Net moment: theory against experiment

Co2VSn (Fm-3m). In the lab it is 0.302 μB (saturation moment per atom, L2_1 Heusler) and 0.3 μB (saturation moment per atom, L2_1). Calculations give 0.751 μB/atom with HSE06, 0.75 μB/atom with r2SCAN and 0.63 μB/atom with LDA.

double perovskite La2CoMnO6 (P21/c). Measurements give 0.568 μB (saturation moment per atom, powder, 5 K, vibrating-sample magnetometry at 5 T). Calculations give 0.6 μB/atom with PBE, 0.599 μB/atom with PBEsol and 0.6 μB/atom with r2SCAN.

NiPtF6 (R-3). Measurements give 0.136 μB (saturation moment per atom, LiSbF6 type, 4.2 K, magnetization vs 1/H). Calculations give 0.25 μB/atom with LDA, 0.25 μB/atom with PBE and 0.25 μB/atom with r2SCAN.

UIrAl (P-62m). In the lab it is 0.32 μB (saturation moment per atom, magnetization). Calculations give 0 μB/atom with r2SCAN, 0.721 μB/atom with HSE06 and 0.546 μB/atom with PBEsol.

Ca2CrSbO6 (P21/c). Measurements give 0.236 μB (saturation moment per atom, powder, 5 K, magnetometry) and 0.235 μB (saturation moment per atom, polycrystal, 2 K, magnetization). Calculations give 0.3 μB/atom with PBE, 0.3 μB/atom with HSE06 and 0.3 μB/atom with r2SCAN.

YCo9Si4 (I4/mcm). Experiment gives 0.1143 μB (saturation moment per atom, polycrystal, 2 K, magnetisation) and 0.114 μB/atom (roughly, at 2 K, from an Arrott plot of magnetisation, on a polycrystal). Calculations give 0.718 μB/atom with r2SCAN and 0.355 μB/atom with PBE.

double perovskite Ca2FeReO6. Experiment gives 0.312 μB (saturation moment per atom, polycrystal, 4 K, extraction magnetometry at 30 T) and 0.24 μB (saturation moment per atom, double perovskite). Calculations give 0.3 μB/atom with r2SCAN+U, 0.3 μB/atom with PBE and 0.3 μB/atom with r2SCAN.

NpNi2 (Fd-3m). In the lab it is 0.4 μB (saturation moment per atom). Calculations give 1.139 μB/atom with LDA, 1.341 μB/atom with HSE06 and 1.213 μB/atom with PBEsol.

EuCd2P2 (P-3m1). Measurements give 1.38 μB (saturation moment per atom, trigonal CaAl2Si2-type, 1.8 K, magnetometry). Calculations give 1.397 μB/atom with LDA, 1.4 μB/atom with r2SCANh and 1.399 μB/atom with PBEsol.

orthorhombic EuFeO3. Measurements give 0.008 μB (saturation moment per atom, orthoferrite, in a saturating field, weak ferromagnetic moment of canted antiferromagnet). Calculations give 0 μB/atom with r2SCAN+U.

rhombohedral CrCl3 (R-3). In the lab it is 0.75 μB (saturation moment per atom, rhombohedral low-temperature phase, in a saturating field, 2 K, magnetization). Calculations give 0.75 μB/atom with LDA, 0.75 μB/atom with r2SCAN and 0.75 μB/atom with HSE06.

Ba3MnNb2O9 (P-3m1). In the lab it is 0.3267 μB (saturation moment per atom, polycrystal, in a saturating field, 1.5 K, dc magnetization up to 35 T). Calculations give 0.333 μB/atom with PBE+U, 0 μB/atom with r2SCAN and 0 μB/atom with PBE.